Simulation summary

According to r2SCAN+D4, (CH5N)(C2N2S4) (P1) has a calculated smallest direct band-gap energy Eg,dir of 2.34 eV.
According to r²SCAN, Be2GeO4 (I-42d) has a formation enthalpy of -2.43 eV/atom.
According to DD-r2SCANH with spin-orbit coupling, Cu2AlBS4 (Pmn21) has a calculated bandgap of 2.95 eV.
According to GGA-PBE, As2Ge5S5 (P3m1) has a formation enthalpy of -0.18 eV/atom.
According to GGA-PBE, AgKSe (I4_1/amd) has a V/N of 41.1 Å³/atom. Measurements on AgKSe (P4/nmm) find a volume of 25.84 Å³/atom (diffraction).
At the r²SCAN level, K2O2Pt (Immm) shows a D_calc of 6.18 g/cm3, a formation energy ΔEcp relative to the most competing phases of -40 meV atom⁻¹ and a cohesive energy (E_coh) of 3.82 eV/atom.
According to r²SCAN, La3Th4Y4 (I4/mmm) has a D_calc of 7.59 g/cm3, a formation energy ΔEcp relative to the most competing phases of 42 meV atom⁻¹, a cohesive energy (E_coh) of 4.69 eV/atom and a DOS(EF) of 1.47 per eV per atom.
According to r²SCAN, Bi3Na3O8 (Pm) has a formation enthalpy of -1.33 eV/atom.